DFT results

C₅H₉GdN₂O₈ [C222₁] by r2SCAN+rVV10 -> cell volume per atom 10 A^3/atom [expt.: volume 10.56 Å³/atom (296 K, diffraction)]
Zr₆Rh₅Zn [Immm] by DFT (r2SCAN) -> cell volume per atom 18 A^3/atom
V6CoPd [Pm-3] by DFT (r2SCAN) -> cell volume per atom 13 A^3/atom
K₂PtSeS [Imm2] by r2SCAN+rVV10 -> cell volume per atom 25 A^3/atom
YMg₂Ga₃ [P-3m1] by DFT (r2SCAN) -> cell volume per atom 20 A^3/atom
Sc11Ru4 [Fm-3m] by DFT (r2SCAN) -> cell volume per atom 20 A^3/atom
ScTi₂P [Cmcm] by DFT (r2SCAN) -> cell volume per atom 17 A^3/atom
Ta₄Nb₂Mo [P-1] by DFT (r2SCAN) -> cell volume per atom 18 A^3/atom
Ta₄Nb₃Zn [P4/mmm] by DFT (r2SCAN) -> cell volume per atom 17 A^3/atom
LaIrPF [P4/nmm] by DFT (r2SCAN) -> cell volume per atom 17 A^3/atom
Y2Ni5Zn5 [Pmmm] by DFT (r2SCAN) -> cell volume per atom 15 A^3/atom
ordered FeGa₀.₅Al₀.₅ [P4/mmm] by DFT (r2SCAN) -> cell volume per atom 13 A^3/atom
LaMg₂Pd₄Al [R-3m] by DFT (r2SCAN) -> cell volume per atom 18 A^3/atom
C9H13FN6O3 [P-1] by r2SCAN+rVV10 -> cell volume per atom 9 A^3/atom
La2In5Sn [Pbam] by DFT (r2SCAN) -> cell volume per atom 27 A^3/atom
Ba₂Sr₆RhPd [Fm-3m] by DFT (r2SCAN) -> cell volume per atom 46 A^3/atom